When Ag2ZnSb (space group P4/nmm, #129) is calculated with r2SCAN+rVV10, the V/N is 18.5 Å^3/atom.

When ScAlP2 (space group Pnma, #62) is calculated with r2SCAN+rVV10, the net magnetic moment μ is 0.00 μB/atom.

We ran r²SCAN on InTiO (space group P321) (remark: the magnetic order is undecided) and found that its max. atomic moment is 1.00 Bohr magnetons, its μ_0M is 0.04 T, its magnitude of the spin polarization at the Fermi level is 23 % and its energy of the lowest non-ferromagnetic order relative to the ferromagnetic state is 0.0 meV per magnetic atom.

Measurements on Te2Br (phase not stated) find a formation enthalpy of -48.22 kJ/mol, or -0.1666 eV/atom (298.15 K, e.m.f.). When Te2Br (space group C2/m, #12) is calculated with r2SCAN+rVV10, the E_form is -0.16 eV atom⁻¹.

When Cs3Sb2Br9 (space group P-3m1) (gap: G0W0, wavelength: 589, thickness: 500) is calculated with r2SCAN+rVV10, the theoretical Kane energy at the minimum direct band gap is 2.20 eV.

We ran r²SCAN on SrNi2C2 (space group Amm2) and found that its density is 5.77 g/cm³, its decomposition energy (negative if stable) is 189 meV per atom, its E_coh is 5.23 eV atom⁻¹ and its N(E_F) is 0.17 per eV per atom.

When Ta9Ir2Cu (space group P-3c1) is calculated with r²SCAN, the density is 17.04 g/cm³, the decomposition energy (negative if stable) is 47 meV per atom, the E_coh is 7.80 eV atom⁻¹ and the N(E_F) is 0.74 per eV per atom.

We ran r²SCAN on GeNbO4 (space group P1, #1) (treated as non-magnetic) and found that its density is 4.84 g/cm³ and its E_coh is 5.93 eV atom⁻¹.

When needle-like SrHfSe3(001) is calculated with r2SCAN+rVV10, the surface energy is 0.61 J/m2.

In experiments on MgTe (F-43m), the band gap is 3.6 eV. We ran HSE06+D3 on zincblende MgTe and found that its theoretical electronic band gap is 3.49 eV.

When Sr3ZrO5 (space group P1) is calculated with r²SCAN, the net magnetic moment μ is 0.00 μB/atom.

We ran r²SCAN on MnPd4Pt4 (space group I4/mmm, #139) and found that its V/N is 15.0 Å^3/atom.

When Ti2MoFe4Sn(103) (space group P4/mmm, #123) is calculated with r²SCAN, the work function Φ is 3.93 eV.

When GeS4 (space group C2) is calculated with r2SCAN+rVV10, the density is 2.67 g/cm³, the decomposition energy (negative if stable) is 35 meV per atom and the E_coh is 3.48 eV atom⁻¹.

We ran r²SCAN on Y2SnBi (space group Cmcm, #63) and found that its net magnetic moment μ is 0.00 μB/atom.

When the (103) surface of CuAuGa2Al2 (space group P4mm) is calculated with r²SCAN, the surface energy is 1.16 J/m2.